Compound	Symmetry	System	Theory	Remark	Result	experiment
aqueous-phase ligand exchange [Ru(H2PO4)(H2O)5]²⁺ + H2PO4⁻ → [Ru(H2PO4)2(H2O)4]⁺ + H2O	-	ligand, in any protonation state: phosphate	ωB97M-V/SMD//B3LYP-D4 with no outer waters	this method missed its lab check; the method's mean absolute error on like measurements is 8.1 log units	base-10 logarithm of the binding constant K at 25 °C 11.5; standard Gibbs free energy of reaction at 25 °C -65.9 kJ/mol	-
bare Mo(110)	-	reaction Mo(CO)6 → Mo(CO)6* (between the inhibitors) at a full inhibitor layer of pyridine (bound by pyridine → C5H4N* + ½ H2; 4.6 per nm²), less one molecule per cell,, 1.54 nm² cell, gas at 10 Pa	transition-state theory on optB88-vdW//r²SCAN+rVV10	not checked against measurements; from a constrained structure, not a true saddle; the top may be a constrained point on the way into the layer; with estimated vibrations	decadic logarithm of the rate coefficient in s⁻¹ for reaction out of the adsorbed state at 250 °C 8.3	-
aminated monoclinic HfO2(001), with 3.8 bridging NH2 and 3.8 bridging OH per nm²	-	etch step *Hf + *OH + HF(g) + NH3(g) → *Hf-F + H2O(g) + NH3(g) (HF turning OH into H2O, with NH3 as the proton's relay), 1.06 nm² cell	ωB97M-V//r²SCAN+rVV10	not checked against measurements; the surface is metastable, as it has a lower form	total binding energy of the two co-adsorbed molecules before reaction (negative if bound) -1.75 eV	-
amorphous InGaZnO4 (cooled at 270 K/ps)	-	Ga atom (bonded to 4 O; 3.96 Å from the defect) at an O vacancy (charge 0; the missing O was bonded to 1 In, 2 Ga and 1 Zn; nearest metals In at 1.2 Å, Ga at 1.7 Å, Ga at 2.3 Å, Zn at 2.6 Å and In at 3.6 Å)	HSE06 on r²SCAN geometries	such values missed their lab check; a learned potential made the glass	quadrupole interaction constant C_Q of the ⁷¹Ga nucleus 13.0 MHz	-
*CH3NHCCH → *CH3NCCH + *H on the Al/Co-terminated CoAl(110) facet	-	-	harmonic transition-state theory on RPBE//rev-vdW-DF2	-	log10(k1/s⁻¹), forward step, T = 200 °C 5.2; log10(k1/s⁻¹), forward step, T = 300 °C 6.5; log10(k1/s⁻¹), forward step, T = 400 °C 7.4; log10 of the reverse rate constant in s⁻¹ at 300 °C, per site at unit coverages 7.0; log10 of the fraction of gas-phase collisions with the surface that lead to reaction at 300 °C 0.0	-
Cr3Si-type Mo3Si	-	-	r2SCAN meta-GGA	-	lattice constant a 4.884 angstrom	a = 4.89 Å
gaseous SiH2BrI	-	name: bromoiodosilane	ωB97X-D3(BJ)	-	H-Si-I bond angle 109 °	-
amorphous InGaZnO_x (In/Ga/Zn molar ratio 5/1/3)	-	Ga atom (bonded to 5 O; 4.00 Å from the defect) at an O vacancy (charge 0; the missing O was bonded to 1 Ga and 2 Zn; nearest metals Ga at 1.6 Å, Zn at 1.7 Å, Zn at 1.7 Å, Zn at 3.0 Å and Zn at 3.2 Å)	r2SCAN meta-GGA	not checked against measurements; a learned potential made the glass; with the core hole its sign may differ	Ga 1s XPS binding energy shift (initial-state approximation) referenced to the mean of all Ga sites in the defect-free film 0.20 eV; initial-state ΔBE(Ga 1s) vs. the same atom without the defect -0.01 eV	-
hydroxylated monoclinic ZrO2(-111), with 4.5 bridging OH per nm²	-	surface Zr atom (bonded to 6 O, and to O of the adsorbate; 1.8 Å below the adsorbate-free surface's top heavy atom) beside reacted H2O2 (split into HO2 (on Zr) and H (on O)), coverage 0.75 per nm²	r²SCAN on r²SCAN+rVV10 geometries	other products may be lower	Bader charge on Zr in the ground state 2.63 e; final-state Bader charge of Zr, including the core-hole charge 2.67 e	-
bond scission of adsorbed POF3 that gives PF2O* and F* on rhodium (111)	-	-	RPBE//rev-vdW-DF2	no saddle, as the path falls straight to the products	highest energy on the proposed pathway, relative to the vapor-phase reactant 0.62 eV	-
H at the (11-21)[1-100] symmetric tilt boundary in hexagonal close-packed Ru	-	1.19 solute atoms per nm²	GGA-PBEsol	the same calculation in r2SCAN missed its lab check; the solute's site lies off the boundary plane	segregation energy at the most stable site, relative to the most stable site in bulk Ru (negative = bound) 0.01 eV	-
aqueous Si(OH)3-BH3⁻	-	before any attack on the bond shown by the dash	ωB97M-V/SMD//B3LYP-D4	-	Si-B WBO (bond to leaving group) 0.97; intrinsic atomic orbital (IAO) charge on the Si center 1.61 e; leaving B atom charge (IAO) -0.82 e; energy of the highest occupied molecular orbital -9.027 eV; LUMO energy (may be a diffuse state) 0.814 eV	-
second transition state in the aqueous cleavage of the Ta-N bond of TaO(OH)2-NHTaO(OH)2 (a cluster model of the oxidised surface of a nitride of Ta) by H2O2 (keeping its O-O bond)	-	3 further explicit waters, etchant at 1 mol/L, a path on which the metal first binds the new group; at this point: 2 H transfers	B3LYP-D4/C-PCM	-	distance between the central Ta and the leaving N 2.304 angstrom; magnitude of the unstable-mode frequency 278 cm⁻¹	-
gaseous Ni(NH2)	-	name: amidonickel	PBE0-D3(BJ)//ωB97X-D3(BJ)	not checked against measurements	ionization energy without geometry relaxation 7.47 eV; vertical electron affinity 0.74 eV	-
amorphous SiO2 network averaging 1/6 OH group per Si atom (model stoichiometry Si36O75H6)	-	one HF molecule, at one cell's bottleneck, in a ring of 13 Si and 13 O atoms, centred 2.08 Å from the nearest atom of the undisturbed glass, closest contact H to O 1.59 Å	r²SCAN+rVV10	the glass is a bond-switching model	length of the diffusive jump over the energy barrier 3.8 angstrom; maximum displacement of any glass atom between the initial and final states of the hop 1.0 angstrom; activation energy for that single hop out of the shallower well (coarser computational settings) 0.29 eV; barrier height of that single hop above the lower of its two minima, at coarser numerical settings 0.55 eV	-
Si	-	Pt_Si-As_Si, charge -1, spin 1, about C3v symmetry, nucleus: As with 3 Si at 2.37 Å and 1 Pt at 2.42 Å, part of the defect, 2.42 Å from the atom with the most spin	PBEsol on HSE06 geometries	the ground state is unsure; sensitive to the k-mesh; the isotropic part lacks core polarization; in a test radical the isotropic part was over 25% off the all-electron value	isotropic hyperfine coupling to arsenic-75 -17.8 MHz; axial hyperfine interaction parameter b for ⁷⁵As (where A∥ = a + 2b) -0.65 MHz	-
amorphous InGaZnO_x (In/Ga/Zn molar ratio 4/1/1)	-	Zn atom (bonded to 5 O; to 6 O without the defect; 2.55 Å from the defect) at an O vacancy holding one H (charge -1; as H on metal; the missing O was bonded to 4 In; nearest metals Ga at 1.7 Å, In at 1.7 Å, In at 1.8 Å, In at 3.2 Å and Zn at 3.6 Å)	r2SCAN meta-GGA	not checked against measurements; a learned potential made the glass; it may ionize in a larger cell; metals trap two of the electrons, and in HSE06 such forms are almost never as stable as charge +1; without the cell's charged background, about 0.2 eV higher per unit of positive charge; with the core hole its sign may differ	Zn 1s XPS binding energy shift (initial-state approximation) referenced to the mean of all Zn sites in the defect-free film -0.34 eV; initial-state ΔBE(Zn 1s) vs. the same atom without the defect -0.06 eV	-
amorphous SiO2 surface with an OH density of 4.1 nm⁻²	-	reaction O-H* + AlCl3 → O-AlCl2* + HCl at a full inhibitor layer of (dimethylamino)trimethylsilane (bound by SiMe3(NMe2) + H* → SiC3H9* + C2H7N; 2.8 per nm²), 1.45 nm² cell, gas at 10 Pa	transition-state theory on ωB97M-V//r²SCAN+rVV10	not checked against measurements; one patch of a glass that a learned potential made; the slab has a lower form; with estimated vibrations	decadic logarithm of the rate coefficient in s⁻¹ for reaction out of the adsorbed state at 250 °C 1.7	-
BuNH2 adsorbed on W(110), with half a layer of O in threefold hollows (2×1)	-	coverage 0.88 per nm², intact	vdW-DF2	not checked against measurements	adsorption energy E_ads (negative = exothermic) -1.16 eV	-
the reaction TaF2* → TaF* + F* on Si-terminated TaSi2(10-12)	-	-	rev-vdW-DF2	-	Ta-F bond length in the transition state (breaking bond) 2.05 angstrom; magnitude of the imaginary frequency at the transition state in the rigid-slab approximation 105 cm⁻¹; total net Bader charge of the adsorbed species in the TS geometry 0.23 e; ZPE correction to Ea,fwd -0.01 eV	-
orthorhombic NaTl	Cmcm, no. 63	r2SCAN structure, axes c < b < a	r²SCAN + SOC	-	⟨vF⟩ 6.08 ×10⁵ m/s	-
the aqueous cleavage of the Si-H bond of Si(OH)2F-H by water	-	3 further explicit waters, in pure water, associative path	DLPNO-CCSD(T)/CBS//B3LYP-D4 plus ωB97M-V/SMD solvation	this method missed its lab check	ΔGRC relative to isolated reactants (T = 25 °C) 11.8 kJ/mol; G_rel of the 1st TS (Si–O formation with 2-fold H transfer, 25 °C, separated reactants as reference) 78.7 kJ/mol; ΔG(separated reactants → intermediate adduct) at 25 °C 71.5 kJ/mol; ΔG(separated reactants → TS2) for Si–H bond cleavage with transfer of H at 25 °C 93.7 kJ/mol; G(product complex) − G(separated reactants) at 25 °C -70.0 kJ/mol	-
Sigma-3 (55-4)/(-1-18)[1-10] asymmetric tilt grain boundary in face-centered cubic Cu	-	-	GGA-PBEsol	the same calculation in r2SCAN missed its lab check	GB energy 0.702 J/m2	-
alpha-Ti	P63/mmc	-	GGA-PBEsol	the lattice has imaginary phonons at 295 K in one or more functionals	lattice constant a 2.901 angstrom; cell length c 4.590 angstrom	a = 2.951 Å (alpha, hcp, powder, XRD)